LiCd13Ti6Cl38 (P1) | r2SCAN+U+rVV10 (remark: the magnetic order is undecided) | largest atomic moment 1.58 μB | magnetisation 0.04 T | size of the spin polarisation at Fermi level 34 % | lead of parallel spins over the best other order -1 meV per magnetic atom
LaCu4F12 (Immm) | r2SCAN | largest atomic moment 0.88 μB | magnetisation 0.00 T | size of the spin polarisation at Fermi level 0.0 % | lead of parallel spins over the best other order -14 meV per magnetic atom
Mn2FeAs (Cmcm) | r2SCAN | largest atomic moment 3.83 μB | magnetisation 0.00 T | size of the spin polarisation at Fermi level 0.0 % | lead of parallel spins over the best other order -97.5 meV per magnetic atom
NaCuMn3Se4 (Cm) | r2SCAN | largest atomic moment 4.17 μB | magnetisation 0.00 T | lead of parallel spins over the best other order -200 meV per magnetic atom
AgSO4 (Ibam) | HSE06 | largest atomic moment 0.51 μB | magnetisation 0.00 T | lead of parallel spins over the best other order -58 meV per magnetic atom
SrNiIr (Imma) | r2SCAN | largest atomic moment 0.30 μB | magnetisation 0.07 T | size of the spin polarisation at Fermi level 4 % | lead of parallel spins over the best other order 5 meV per magnetic atom
TiPdAs (P-62m) | r2SCAN+rVV10 | largest atomic moment 0.77 μB | magnetisation 0.00 T | size of the spin polarisation at Fermi level 0.0 % | lead of parallel spins over the best other order -31 meV per magnetic atom
Fe2CoB (I-4) | PBE | largest atomic moment 2.21 μB | magnetisation 1.62 T | size of the spin polarisation at Fermi level 30 % | lead of parallel spins over the best other order 80 meV per magnetic atom
Na2Mn(SO4)F2 (C222_1) | r2SCAN | largest atomic moment 4.24 μB | magnetisation 0.00 T | lead of parallel spins over the best other order -4 meV per magnetic atom
W2Mn7B6 (P-42_1m) | r2SCAN | largest atomic moment 2.31 μB | magnetisation 1.17 T | size of the spin polarisation at Fermi level 42 % | lead of parallel spins over the best other order 9.5 meV per magnetic atom
MgVO2 (I4_1/amd) | r2SCAN+U | largest atomic moment 2.19 μB | magnetisation 0.00 T | lead of parallel spins over the best other order -228 meV per magnetic atom
NiFe2S4 (Imma) | r2SCAN | largest atomic moment 3.56 μB | magnetisation 0.18 T | size of the spin polarisation at Fermi level 17 % | lead of parallel spins over the best other order -135 meV per magnetic atom
Ni3O2(BO3) (P2/m) | r2SCAN+U (remark: the magnetic order is undecided) | largest atomic moment 1.63 μB | magnetisation 0.71 T | size of the spin polarisation at Fermi level 100 % | lead of parallel spins over the best other order 1 meV per magnetic atom
NbB6 (Pm-3m) | PBE | largest atomic moment 1.94 μB | magnetisation 0.00 T | size of the spin polarisation at Fermi level 0.0 % | lead of parallel spins over the best other order -20 meV per magnetic atom
MnB2O4 (I-4) | r2SCAN | largest atomic moment 4.13 μB | magnetisation 0.00 T | lead of parallel spins over the best other order -22 meV per magnetic atom
MnCo2B2 (Cmmm) | r2SCAN (remark: the magnetic order is undecided) | largest atomic moment 3.75 μB | magnetisation 1.53 T | size of the spin polarisation at Fermi level 11 % | lead of parallel spins over the best other order 3 meV per magnetic atom
KMnScF6 (P4/nmm) | r2SCAN+U (remark: the magnetic order is undecided) | largest atomic moment 4.21 μB | magnetisation 0.42 T | lead of parallel spins over the best other order 0.0 meV per magnetic atom
GaTa4Te4Se4 (F-43m) | PBE | largest atomic moment 0.06 μB | magnetisation 0.02 T | size of the spin polarisation at Fermi level 26 % | lead of parallel spins over the best other order 0.5 meV per magnetic atom
GdIr4B4 (P42/n) | r2SCAN | largest atomic moment 7.01 μB | magnetisation 0.00 T | size of the spin polarisation at Fermi level 0.0 % | lead of parallel spins over the best other order -2 meV per magnetic atom
LiFeF4 (Pnc2) | r2SCAN | largest atomic moment 3.95 μB | magnetisation 0.00 T | lead of parallel spins over the best other order -76 meV per magnetic atom
MnInAlSe4 (I-4) | r2SCAN+rVV10 | largest atomic moment 4.29 μB | magnetisation 0.00 T
FeTiO3 (Cc) | r2SCAN+U (remark: the magnetic order is undecided) | largest atomic moment 3.50 μB | magnetisation 0.00 T | lead of parallel spins over the best other order 0.0 meV per magnetic atom; vs experiment: FeTiO3 (R-3): ordered moment = 4 μB (for Fe, approximate, neutron diffraction)
Pb2CuO3 (Ibam) | r2SCAN+rVV10 | largest atomic moment 0.61 μB | magnetisation 0.00 T | lead of parallel spins over the best other order -17.1 meV per magnetic atom
NiCl2 (Imm2) | r2SCAN+U+rVV10 | largest atomic moment 1.65 μB | magnetisation 0.00 T | lead of parallel spins over the best other order -5 meV per magnetic atom; vs experiment: NiCl2 (R-3m): ordered moment = 2.11 μB (for Ni)